YScCTe(11-20) surface (P63mc, #186), 3.7 Å film by PBEsol => calculated bandgap 1.50 eV
CsAgCdTe2 (I-4m2) by HSE06 => calculated bandgap 1.77 eV
SrLaAgIn(110) surface (F-43m, #216), 11.0 Å film by HSE06 => calculated bandgap 0.00 eV
SrMg4O5 (C2/m, #12) by HSE06 => calculated bandgap 5.02 eV
HgZn2S2Se (P3m1), (11-20) surface, 4.0 Å film by SCAN+rVV10 => calculated bandgap 2.28 eV
α-ZrNCl, freestanding sheet, 2 layers by GW (G0W0@r2SCAN) => calculated bandgap 3.19 eV; vs experimental value: bulk ZrNCl (R-3m): band gap 2.5 eV
LaPdCuGa(11-20) surface (R3m, #160), 6.5 Å film by HSE06 => calculated bandgap 0.00 eV
Sr2NbN3 (C2/c), (001) surface, 12.5 Å film by r2SCAN+SOC => calculated bandgap 2.26 eV
Ba4SbBr5 (C2/m, #12) by SCAN+rVV10 => calculated bandgap 1.92 eV
MnAsS4 (C2/m, #12) by HSE06 => calculated bandgap 0.00 eV
Ba2NF(10-10) surface (R-3m, #166), 5.7 Å film by r2SCAN => calculated bandgap 0.00 eV
HgTlCl(100) surface (P4/nmm, #129), 6.5 Å film by HSE12 => calculated bandgap 2.57 eV
In2Ga3PSb4(11-20) surface (R3m, #160), 4.3 Å film by HSE06 => calculated bandgap 1.78 eV
MgZr3Pt2PdAl2(010) surface (Amm2, #38), 12.4 Å film by PBEsol => calculated bandgap 0.00 eV
TaNb3Pt12 (Fmm2) by r2SCAN => calculated bandgap 0.00 eV
La5FeAg2(010) surface (Pbam, #55), 18.3 Å film by AM05 => calculated bandgap 0.00 eV
ScZrTe(100) surface (P4/nmm, #129), 12.2 Å film by PBEsol => calculated bandgap 0.00 eV
TaWGe2Si2(110) surface (P4/mmm, #123), 11.6 Å film by HSE06 => calculated bandgap 0.00 eV
Ce2Ni2Al3Si5 (Cm, #8) by r2SCAN => calculated bandgap 0.00 eV
Ca3Al2Si2 (Immm, #71) by rVV10 => calculated bandgap 0.00 eV
ZnVO3(010) surface (Cmcm, #63), 15.2 Å film by HSEsol => calculated bandgap 3.12 eV
ordered Sn0.5Si0.5 (P21, #4) by SCAN0 => calculated bandgap 1.38 eV
RbCdBiBr5Cl (P1) by HSE06 => calculated bandgap 4.46 eV
BaRh2Zn (R3m, #160) by HSE06 => calculated bandgap 0.00 eV
BaSbAs (P21/m, #11) by PBEsol => calculated bandgap 0.00 eV
CaMg2Ir(010) surface (Cmcm, #63), 10.2 Å film by HSE06 => calculated bandgap 0.00 eV
La3CoGa3Ge2 (P-62m, #189) by HSE06 => calculated bandgap 0.00 eV
Cs2NiCl5 (I4mm, #107) by HSE06 => calculated bandgap 1.85 eV
Pb3SeTe2 (C2/c), (010) surface, 20.2 Å film by HSE06 => calculated bandgap 0.94 eV
Zr2AgIn (P4/mmm, #123) by HISS => calculated bandgap 0.00 eV
Ga4Al2PSb5 (Cm, #8) by PBEsol => calculated bandgap 0.00 eV
BaMgS2(100) surface (Pnma, #62), 14.3 Å film by HISS+SOC => calculated bandgap 2.35 eV